Task: estimate the HSE12s result for Cd6SSe5 (P31m).
Answer: calculated bandgap 1.72 eV

Q: What does r2SCAN give for cubic HgPd (001) (P213) (10.4 Å slab)?
A: The surface energy γ is 0.78 J m-2.

Q: What does PBEsol+D3(BJ) give for orthorhombic ZnCdTe2 (Pmc21) (remark: doubtful: it includes the strain energy of another functional's geometry)?
A: The formation energy is -0.26 eV per atom.

Task: estimate the r2SCAN result for the (101) surface of Cs2Ga3 (I4/mmm) (11.6 Å film).
Answer: surface energy γ 0.15 J m-2

Q: What does rev-vdW-DF2 give for purple plague (Al2Au)?
A: The mean density of states in a window of roughly ±0.4 eV centred on EF is 0.304 states/eV per atom.

Task: estimate the HSE06 result for monoclinic Zr2Hf3N4 (110) (C2/m) (6.0 Å slab).
Answer: calculated bandgap 0.00 eV

Q: What does LDA give for CaScSe2 (P4/nmm)?
A: The mean density of states in a window of roughly ±0.2 eV centred on EF is 0.373 states/eV per atom.

Q: What does SevenNet-l3i5 (machine-learned potential) give for monoclinic Nb6CP2 (C2/m)?
A: The formation energy is -0.72 eV per atom.

Q: What does HSE06@PBE give for a sheet of Sn2S3Se (Cm) (2 layers)?
A: The calculated bandgap is 1.75 eV.

Q: What does r2SCAN give for monoclinic CdPb5Se6 (010) (C2/m) (19.1 Å slab)?
A: The EA is 3.81 eV.

Q: What does HSE06 give for a thin (11-20)-oriented layer of Ga2In2P3As (~10 Å thick, indexed on the ordered crystal's axes)?
A: The calculated bandgap is 2.01 eV.

Task: estimate the PBEsol result for a substitutional Fe impurity at the Pd site (8-fold site) in rhombohedral Pd3CoSe6 (R-3) (1 out of 12).
Answer: mean density of states in a window of roughly ±0.4 eV centred on EF 0.585 states/eV per atom, DOS spin polarization near EF -4.70 %, M_tot per cell 1.915 μ_B and maximum atom-resolved spin moment 1.857 μ_B

Q: What does HSE06 give for tetragonal W2Nb5Ta (I4/mmm) (remark: doubtful: it includes the strain energy of another functional's geometry)?
A: The formation energy is -0.01 eV per atom.

Task: estimate the mBEEF result for rhombohedral Ge5Si4C (11-20) (R3m) (5.7 Å slab) (remark: doubtful: it includes the strain energy of another functional's geometry).
Answer: surface energy γ 0.90 J m-2

Q: What does r2SCAN give for a neutral Sn-on-In antisite in In2SnBr2I2 (P-1) (35-atom cell) (remark: doubtful)?
A: The M_tot per cell is 0.221 μ_B and the maximum atom-resolved spin moment is 0.029 μ_B.

Task: estimate the r2SCAN result for orthorhombic PbCaBa (001) (Pnma) (9.6 Å slab).
Answer: EA 2.08 eV

Q: What does PBEsol give for tetragonal NiRuSc2 (110) (P4/mmm) (11.2 Å slab)?
A: The surface energy γ is 1.95 J m-2.

Task: estimate the HISS result for hexagonal BiCo3La3 (P63/m) (remark: doubtful).
Answer: total magnetic moment per atom 0.45 μ_B/atom

Q: What does r2SCAN give for Ba3Ni2O6 (I4/mmm)?
A: The length of lattice vector a is 3.900 Å, the c lattice constant is 21.59 Å, the crystallographic density Dx is 6.324 g cm⁻³, the ⟨dNN⟩ is 2.159 Å and the shortest interatomic distance d_min is 1.908 Å.

In experiments on CdGeP2 (I-42d), a = 5.741, c = 10.775 Å.
Task: estimate the HSE06 result for chalcopyrite CdGeP2 (I-42d).
Answer: length of lattice vector a 5.762 Å and c lattice constant 10.84 Å

Task: estimate the MS0 result for a neutral Ir vacancy in ZrTa2Ir2Ga2 (R-3m) (28-atom cell, from the pure elements) (remark: doubtful: it includes the strain energy of another functional's geometry).
Answer: formation energy 4.98 eV

Q: What does HSE06 give for triclinic CuSiF6 (P-1)?
A: The volume per atom is 11.6 A^3/atom.

Task: estimate the HSE06 result for trigonal AlAu (P-31m).
Answer: mean density of states in a window of roughly ±0.4 eV centred on EF 0.166 states/eV per atom

Task: estimate the HSE06 result for rhombohedral Bi2CaLi2Na2 (11-20) (R-3m) (12.3 Å slab).
Answer: ⟨dNN⟩ 2.988 Å, slab thickness between the outermost nuclei 10.29 Å and shortest interatomic distance d_min 2.792 Å